Simulation summary

Sm$_{3}$Pd$_{3}$Sb$_{4}$ (I-43d) was studied in r²SCAN, where its volume equals 23.9 A^3/atom. RbAlSn2Te6 (P1) was studied in r²SCAN+rVV10, where its mass density equals 4.92 g/cm³, its E$_{compound}$ − E$_{competing}$ phases equals 20 meV/atom and its cohesive energy equals 3.14 eV per atom. TlBi$_{2}$O$_{4}$Br (P4/mmm) was studied in an optimally tuned hybrid with spin-orbit coupling, where its calculated band-gap energy equals 2.59 eV. Aurivillius-phase BaBi$_{2}$Ta$_{2}$O$_{9}$ (I4/mmm) was studied in r²SCAN, where its mass density equals 9.18 g/cm³, its E$_{compound}$ − E$_{competing}$ phases equals 17 meV/atom and its cohesive energy equals 5.99 eV per atom. Lu$_{2}$O$_{2}$S (P-3m1) (shells: O 2p S 3p) was studied in PBE-1/2 on O 2p and S 3p, where its difference between the minimum direct gap and the fundamental gap in PBE-1/2 applied to O 2p and S 3p equals 0.06 eV. MnBr$_{3}$ (R-3c) was studied in r²SCAN+rVV10, where its mass density equals 4.79 g/cm³, its cohesive energy equals 2.84 eV per atom and its density of states at the Fermi level equals 0.294 per eV per atom. MgVO$_{2}$(OH)$_{2}$ (P2$_{1}$/c) was studied in r²SCAN+D3, where its mass density equals 3.67 g/cm³ and its E$_{compound}$ − E$_{competing}$ phases equals 19 meV/atom. RbReN$_{3}$Cl$_{5}$ (I4/mmm) was studied in r²SCAN+rVV10, where its formation enthalpy equals -0.96 eV per atom. CaBeC (Pnma) was studied in diffusion Monte Carlo on cohesion (with LDA's fixed nodes), where its DMC atomization energy per atom equals 4.31 eV per atom. Within PBE, BaPb(BO$_{3}$)$_{2}$ (R-3) is found to have a magnetic moment per atom of 0.00 μ_B/atom. Within r²SCAN, KFeTi$_{2}$O$_{6}$ (Imm2) is found to have a maximum on-site magnetic moment of 3.64 Bohr magnetons, a J$_{s}$ of 0.00 T and a ferromagnetic stabilization energy relative to the lowest competing magnetic order of -199.9 meV per magnetic atom. Within r²SCAN+U, K$_{2}$NiF$_{6}$ (Fm-3m) is found to have a calculated band-gap energy of 2.93 eV. Sc6AmO12 (R-3) was studied in r²SCAN, where its calculated min. direct gap equals 0.48 eV. TaNi$_{3}$ (P6$_{3}$/mmc) was studied in r²SCAN, where its mass density equals 12.37 g/cm³, its E$_{compound}$ − E$_{competing}$ phases equals 20 meV/atom, its cohesive energy equals 5.80 eV per atom and its density of states at the Fermi level equals 0.55 per eV per atom. KMnFeF6 (F-43m) was studied in PBE, where its formation enthalpy equals -2.44 eV per atom. Within r²SCAN, NaNiRuO$_{4}$ (P-1) (remark: the magnetic order is undecided) is found to have a magnetic moment per atom of 0.00 μ_B/atom. CsCoWCl$_{6}$ (P-6m2) was studied in r²SCAN+U+rVV10, where its maximum on-site magnetic moment equals 2.64 Bohr magnetons and its J$_{s}$ equals 0.00 T. Within r²SCAN+rVV10, Rb$_{2}$PuF$_{6}$ (R-3m) is found to have a formation enthalpy of -3.47 eV per atom. Within HSE06, Li$_{2}$CuN (Pnma) is found to have a calculated band-gap energy of 0.74 eV. In experiments on GdSF (P4/nmm), the volume is 16.75 Å³/atom (diffraction). GdSF (P4/nmm) was studied in r²SCAN, where its volume equals 16.8 A^3/atom. KMn$_{2}$F$_{6}$ (Fd-3m) was studied in PBE, where its volume equals 16.6 A^3/atom. Sr$_{2}$ScTaN$_{4}$ (P2/m) was studied in HSE06, where its calculated min. direct gap equals 0.63 eV, its mass density equals 6.97 g/cm³ and its E$_{compound}$ − E$_{competing}$ phases equals 180 meV/atom. Ba$_{2}$MgP$_{2}$ (Cmc2$_{1}$) was studied in LAK, where its magnetic moment per atom equals 0.00 μ_B/atom. La$_{2}$RhIrGe$_{2}$ (P-4m2) was studied in r²SCAN, where its volume equals 22.1 A^3/atom. Within r²SCAN+rVV10, CaHfO$_{2}$(OH)$_{2}$ (P2$_{1}$/c) is found to have a volume of 10.4 A^3/atom. CdAl$_{2}$GeAs$_{4}$ (I-42m) was studied in r²SCAN+rVV10, where its mass density equals 4.72 g/cm³, its E$_{compound}$ − E$_{competing}$ phases equals 8 meV/atom and its cohesive energy equals 3.50 eV per atom. NiMnFe2O6 (R3) was studied in r²SCAN+U, where its magnetic moment per atom equals 0.50 μ_B/atom. CsKCuP (Ama2) was studied in r²SCAN, where its formation enthalpy equals -0.39 eV per atom. Within HSE06, BeAl$_{2}$O$_{4}$ (Pnma) is found to have a magnetic moment per atom of 0.00 μ_B/atom. Measurements on NiO (Fm-3m) find a Curie-Weiss temperature of -1310 K and a highest magnon energy of 117 meV (roughly, at 78 K, by inelastic neutron scattering, on a crystal with four domains). NiO (R3m) (transition: Curie) was studied in r²SCAN linear response, where its mean-field Curie temperature from linear-response theory equals 567 K, its Weiss temperature from linear-response exchange parameters equals -455 K and its magnon bandwidth from linear-response theory equals 180 meV. Within r²SCAN+U, LiFeF$_{4}$ (Pnc2) is found to have a volume of 10.7 A^3/atom. LiBaLaWO6 (P21) was studied in HSE06, where its magnetic moment per atom equals 0.00 μ_B/atom.